Benchmark for EuZn2As2 (P-3m1)

Lattice constant c
- calculated, GGA-PBEsol: 6.9 Å
- calculated, GGA-PBE: 7.039 Å
- lab: 7.184 Å (trigonal, 300 K, powder XRD)
- lab: 7.175 Å (trigonal layered, single crystal, single-crystal X-ray diffraction)
- lab: 7.181 Å (trigonal CaAl2Si2-type, powder XRD)